crystal	space group	system	method	remark	highest optical phonon frequency at Γ [1/cm]	measured
cubic perovskite strontium titanium trioxide	-	-	GGA-PBEsol	without LO-TO splitting	533	highest zone-centre phonon 546 cm⁻¹ (cubic perovskite, earlier experimental reports)
GaSb (gallium(III) antimonide)	-	-	RPBE	without LO-TO splitting	203	highest zone-centre phonon 225.6 cm⁻¹ (zinc blende, Raman scattering)
ZrTiNbN₃	I4mm	-	PET-OMat-S (machine-learned potential)	without LO-TO splitting	611	-
ordered HgS₀.₅Se₀.₅	P3m1	-	PET-OMAD-S (machine-learned potential)	without LO-TO splitting	242	-
stishovite (silicon(IV) oxide)	-	under an applied pressure of 4 GPa	GGA-PBEsol	without LO-TO splitting	943	SiO2 (P42/mnm) at ambient pressure: highest zone-centre phonon 966.2 cm⁻¹ (Raman)
B2 ZrPd	Pm-3m	-	GGA-PBE	without LO-TO splitting	136	-
Mg₃P₂ (trimagnesium diphosphide)	Pn3̄m	-0.75% (111) biaxial strain	SevenNet-0 (machine-learned potential)	without LO-TO splitting	326	-
VOs2Al	Fm-3m	-	GGA-PBEsol	without LO-TO splitting	357	-